formula, symmetry, system, measured, functional, remark, result
monoclinic BAl3P3As, No. 6, -, -, HSE06, -, mean distance from the B site to its 4 nearest neighbours 2.113 Å
orthorhombic Sr2Cu3O5, No. 65, -, -, r²SCAN+rVV10, -, calculated band gap 0.00 eV
cubic FeIn, No. 221, -, -, SevenNet-0 (machine-learned potential), without LO-TO splitting, top optical phonon 152 cm-1
orthorhombic TiCrRu5Ir, No. 38, at 16 GPa, -, r²SCAN+SOC, -, volume 13.0 Å³/atom
rhombohedral HfSn2Se6, No. 148, "uniaxial strain ∥ [11-20]: +3.6%, transverse dimensions constant", -, vdW-DF-cx, -, calculated band gap 0.00 eV
pyrite-type TiO2, Pa-3, -, TiO2 (P42/mnm): volume 10.41 Å³/atom (diffraction), HSE06, -, volume 9.4 Å³/atom
cubic Pt3Tl, No. 221, -, -, PBEsol, -, energy of formation -0.03 eV/atom
monoclinic BiAsTe3, No. 8, -, -, LDA, without LO-TO splitting, top optical phonon 184 cm-1
cubic YZrZn2, No. 225, -, -, TM, -, calculated band gap 0.00 eV
tetragonal GeSi2, No. 141, ε_biax = +1.6% in the (001) plane, -, TASK, -, calculated band gap 0.62 eV
rhombohedral silicon monophosphide, No. 160, -, SiP (Cmc21): formation enthalpy -0.321 eV/atom (298 K), r²SCAN+rVV10, -, energy of formation -0.17 eV/atom
TiMo2, P4/nmm, -, -, PBEsol, without LO-TO splitting, top optical phonon 281 cm-1
triclinic CuAg3Ge2S4Te2, No. 1, -, -, PBE0-1/3+SOC, -, calculated band gap 2.27 eV
orthorhombic Al6P5As, No. 21, at 3 GPa, -, PBEsol, -, volume 20.2 Å³/atom
rhombohedral Na5Sn2, No. 166, -, -, r2SCAN, -, phonon-limited resistivity at 300 K 32.4 μΩ cm
orthorhombic AgHg2BSe3S, No. 31, -, -, r2SCAN, -, volume 23.3 Å³/atom
TlInTi2O7, C2, -, -, r2SCAN, -, calculated band gap 2.60 eV
Ti4HfC4, I4/m, -, -, optB88-vdW+SOC, -, calculated band gap 0.00 eV
Zn3Ga2O6, R3m, -, -, r2SCAN, without LO-TO splitting, top optical phonon 676 cm-1
Ca2MnN2, C2/m, -, -, r2SCAN, -, calculated smallest direct gap 0.404 eV
tetragonal Ir3In2Al, No. 123, -, -, HSE06, without LO-TO splitting, top optical phonon 365 cm-1
tetragonal ZrRuPdGa, No. 119, -, -, LDA, -, calculated band gap 0.00 eV
orthorhombic BeZn2S3, No. 44, -, -, PBEsol, -, lowest optical phonon at the zone centre (negative if imaginary) 90.93 cm⁻¹
HfSnSe2Te2, P-3m1, -, -, rVV10, -, elastic constant C33 37.06 GPa; elastic constant C44 9.57 GPa; Poisson's ratio (Hill average) 0.280